First-principles data

Crystal & Symmetry & measured & Functional & Calculated band gap [eV] \\
\hline
NiSbTe & P21/c & - & HSE06 & 0.00 \\
O24P6Sb3V & R3, no. 146 & - & HSE06 & 2.93 \\
AgAuLaSn & F-43m, no. 216 & - & r2SCAN & 0.00 \\
Cl4EuNa & P2/c, no. 13 & - & HSE06 & 1.96 \\
AgCd2GaSe4 & Cm & AgCd2GaSe4 (Pmn21): band gap 1.7 eV (293 K, optical absorption edge) & HSE06 & 0.67 \\
IrPt2Sn4 & R-3m, no. 166 & - & r2SCAN & 0.00 \\
CdCl5NaRb2 & Cmc2_1, no. 36 & - & HSE06 & 4.92 \\
AuBrS2 & C222_1, no. 20 & - & HSE06 & 1.47 \\
AsCs2H & Cmcm, no. 63 & - & HSE06 & 1.62 \\
Bi3Br7S & P3m1, no. 156 & - & HSE06 & 2.98 \\
Co2RhIr9 & P4/mmm & - & HSE06 & 0.00 \\
C6H2Cl4InN2S4 & Cmcm, no. 63 & - & r2SCAN+rVV10 & 0.50 \\
CoKSe3Ti & P2_1/m, no. 11 & - & HSE06 & 0.83 \\
Mg2O6WZn & R3, no. 146 & - & HSE06 & 4.51 \\
La2N4Sr3 & C2/m, no. 12 & - & HSE06 & 0.21 \\
Au4Ba2CuGe3 & P-4m2, no. 115 & - & r2SCAN & 0.00 \\
MnSe4V & C2/m, no. 12 & - & HSE06 & 0.00 \\
C10Rb & Im-3, no. 204 & - & HSE06 & 0.81 \\
Li4Pu3S8Sb & R-3m, no. 166 & - & HSE06 & 1.92 \\
AgAlCd2Te4 & I-42m, no. 121 & - & GW (G0W0 from r2SCAN) & 2.01 \\
CsH5Si & Imma, no. 74 & - & HSE06 & 3.12 \\
NaO3Pt & R-3, no. 148 & - & r2SCAN & 0.00 \\
HgPd5S & P4/mmm, no. 123 & - & HSE06 & 0.00 \\
Zr3Co2Cu3 & P-62m & - & r2SCAN & 0.00 \\
RaSeF & C2/m & - & HSE06 & 2.76 \\
C2H8NNaO6P2 & P-1, no. 2 & - & HSE06 & 7.23 \\
Ge2SiTi3Zr3 & P-62m, no. 189 & - & r2SCAN & 0.00 \\
Ca3Ir4Mg7 & C2/m, no. 12 & - & r2SCAN & 0.00 \\
C12H12CuN4O4 & C2/c & - & HSE06 & 3.09 \\
orthorhombic Lu2Mo3O12 & - & - & r2SCAN & 4.40 \\
Y3Mg & P4/mmm & - & r2SCAN & 0.00 \\
AgBiO5V & P-1, no. 2 & - & HSE06 & 1.86 \\